{"formula": "WSi", "sg": "P4/nmm, tetragonal", "case": "+2% [100] uniaxial strain", "xc": "PET-OMAD-S (machine-learned potential)", "average volume per atom [Å³/atom]": 14.0}
{"formula": "CuBiZrS4", "sg": "Imma, orthorhombic", "case": "under an applied pressure of 2 GPa", "xc": "GGA-PBEsol", "remark": "doubtful: the gap is so narrow that the bands may be crossed or inverted", "calculated energy band gap [eV]": 0.03}
{"formula": "Sb2N4SeS3", "sg": "Cm, monoclinic", "xc": "r2SCAN+D3(BJ)", "density of states within about 0.4 eV of the Fermi energy [states/eV per atom]": 0.339, "highest phonon frequency at q = 0 for the cell used in the calculation [cm⁻¹]": 2409, "formation energy referenced to the C2/m phases of SbN2Se2 and SbN2S2 [meV per atom]": 1.712}
{"formula": "K3P", "sg": "P63/mmc, hexagonal", "xc": "PET-OMAD-S (machine-learned potential)", "average volume per atom [Å³/atom]": 34.1}
{"formula": "GeTiO4", "sg": "Cc, monoclinic", "xc": "GW (G₀W₀@r2SCAN)", "remark": "doubtful: the step to a band edge, which was taken from another method's bands, may not hold here", "calculated energy band gap [eV]": 6.97}
{"formula": "FePt", "sg": "Fddd, orthorhombic", "experimental value": "FePt (P4/mmm): net moment = 1.7 μB/atom", "xc": "LAK", "magnetic moment [μ_B/atom]": 1.81}
{"formula": "Ca2Pt2Ga", "sg": "Immm", "xc": "HSE", "Debye temperature from elastic wave velocities [K]": 256.2}
{"formula": "zinc blende ZnSe", "sg": "F-43m, cubic", "case": "[110] axis strained by +1%, remaining dimensions unchanged", "xc": "SCAN", "strain energy Es [meV per atom]": 0.327, "applied uniaxial stress (σ > 0 for tension) [GPa]": 1.124}
{"formula": "ZrSnSSe3", "sg": "P3m1, trigonal", "case": "under an applied pressure of 1 GPa", "xc": "DFT-LDA", "calculated minimum vertical band gap [eV]": 0.865}
{"formula": "Rb5NaC2O6F2", "sg": "Pm, monoclinic", "xc": "GGA-PBEsol", "average volume per atom [Å³/atom]": 18.0}
{"formula": "FeCo2PtB2", "sg": "Fmm2, orthorhombic", "xc": "GGA-PBEsol", "density of states within about 0.4 eV of the Fermi energy [states/eV per atom]": 0.928, "DOS spin polarization near EF [%]": -50.56, "highest phonon frequency at q = 0 for the cell used in the calculation [cm⁻¹]": 570.6, "highest spin magnetic moment among all atomic sites [Bohr magnetons]": 1.979}
{"formula": "HfThCl8", "sg": "I-4m2, tetragonal", "xc": "HSE", "calculated minimum vertical band gap [eV]": 4.698}
{"formula": "tetragonal CaCl2", "experimental value": "CaCl2 (Pnnm): volume = 28.09 Å³/atom (diffraction)", "xc": "MACE-MPA-0 (machine-learned potential)", "average volume per atom [Å³/atom]": 29.3}
{"formula": "Ti2C", "sg": "P-3m1", "xc": "HSE", "average volume per atom [Å³/atom]": 13.1}
{"formula": "InGeCrF6", "sg": "P3, trigonal", "case": "+0.75% [11-20] uniaxial strain", "xc": "PBEsol+DMFT", "calculated energy band gap [eV]": 2.37}
{"formula": "La4Se3SAt4", "sg": "Cm, monoclinic", "xc": "PET-MAD-S 1.6+D3(BJ) (machine-learned potential)", "bulk modulus [GPa]": 19}